Calculated properties

PBEsol run on Sr₂ZnWO₆ [P2₁/c, no. 14], (010) surface, slab thickness = 5.7 Å finished: electron affinity = 1.86 eV
PBEsol run on TiMoRh₃Co₃ [P4mm, no. 99] finished: density of states within about 0.4 eV of the Fermi level = 0.881 states/eV per atom
PBE run on TiVO4 [I-4m2] finished: volume = 11.3 Å³ per atom
LAK run on SnGeTe₂ [Cm, no. 8], (010) surface, slab thickness = 4.3 Å finished: electron affinity = 3.75 eV
PBEsol run on FeSe, (101̄0)-cut slab, ≈10 Å thick, Se → Te substitution at the outermost Se sites finished: mean distance to the nearest neighbour = 2.473 Å, height between the outermost atoms = 9.064 Å, distance from a replaced site to the nearest atom of the rest of the film = 2.621 Å
PET-OMat-S (machine-learned potential) run on hcp Pb [P6₃/mmc, no. 194], (0001) surface, slab thickness = 14.6 Å finished: surface energy = 0.25 J/m²; vs observed: Pb (Fm-3m): mean surface energy = 0.56 J/m² (generally measured just below melting point)
PBEsol run on IrTe₂ [C2/m, no. 12], (001) surface, slab thickness = 8.8 Å finished: work function = 4.54 eV; vs observed: IrTe2 (P-3m1): work function = 5.3 eV (single crystal, (001) face, 298 K, photoemission secondary-electron edge)
r2SCAN run on Hf₃Zr₃Pd₂Si₈ [Pm, no. 6], Al_{Si} defect (site 3 of 8), 12.5% Al doping (remark: doubtful: the result may have an error that comes from the set-up or the analysis) finished: mean distance from the doped site to its 9 nearest neighbours = 2.773 Å
PBE run on InGa₃Sb₄ [R3m, no. 160], (112̄0) surface, slab thickness = 8.9 Å finished: surface energy = 0.37 J/m²
PBEsol run on Ga₂AlPAs₂ [I4̄m2, no. 119], V_{Al} (q = 0) defect, pure-element reservoirs, 30-atom supercell finished: formation energy = 3.67 eV
PBEsol run on γ-NaAlO₂ finished: density = 2.703 g/cm³, mean distance to the nearest neighbour = 1.896 Å, lattice constant a = 5.342 Å, lattice constant c = 7.060 Å, mean distance from Na to its 4 nearest neighbours = 2.339 Å; vs observed: NaAlO2 (orthorhombic, Pna21): density = 2.754 g/cm³
r2SCAN run on PtSeTe [P3m1], sheet, 1 layer (remark: doubtful) finished: electron affinity = 4.77 eV
PBE+D3(BJ) run on InGaTe2 [P-6m2], neutral Ga vacancy, 32-atom cell, from the pure elements (remark: doubtful) finished: formation energy = 1.89 eV
PBE run on ZrSnS₄, (110)-cut slab, ~8 Å thick ({100} of the parent cubic lattice), outermost S replaced by Se finished: calculated band gap = 0.72 eV
PBEsol run on MgZn4O5 [I-4m2], Al substituting for Zn (site 2 of 2), 12.5% Al finished: lattice constant a = 3.235 Å, lattice constant c = 22.63 Å, mean distance from the doped site to its 4 nearest neighbours = 1.803 Å, change in volume per atom = -0.033 %
r2SCAN run on CaCo₂P₂ [I4/mmm, no. 139], (100) surface, slab thickness = 3.8 Å finished: magnetic moment = 0.30 μB per atom
SevenNet-l3i5 (machine-learned potential) run on SnSiGeO₆ [P1, no. 1] finished: volume = 15.2 Å³ per atom
PBE+D3(BJ) run on InAlO3 [C2/m], (001) surface, 11.7 Å film finished: ionization energy = 6.32 eV
PBEsol run on SrCu2Sb2 [P4/nmm], (110) surface, 4.5 Å film finished: density of states within about 0.2 eV of the Fermi level = 0.400 states/eV per atom
PET-OMat-S (machine-learned potential) run on Al7P3Sb3As [P1] finished: shear modulus (Hill average) = 36.92 GPa, Young's modulus (Hill average) = 92.93 GPa, highest zone-centre vibration of the computed cell = 403.7 cm⁻¹, energy of mixing from Al7P3As4 and Al7P3Sb4 in the C2 structure = 4.558 meV/atom
r2SCAN run on BeCdSn₂P₄ [I4̄, no. 82], Ga_{Sn} defect (site 1 of 2), on 1 of 8 sublattice sites finished: lattice constant a = 5.594 Å, lattice constant c = 11.33 Å, mean distance from the doped site to its 4 nearest neighbours = 2.374 Å, change in volume per atom = -1.688 %
PBE run on costibite CoSbS, (100) surface, slab thickness = 7.2 Å finished: work function = 4.67 eV
LDA run on FeB-type TiSi [Pnma], (010) surface, 9.1 Å film finished: work function = 4.16 eV
r2SCAN+D3(BJ) run on GaTe [R3m, no. 160], 2D sheet, 2-layer slab finished: electron affinity = 3.85 eV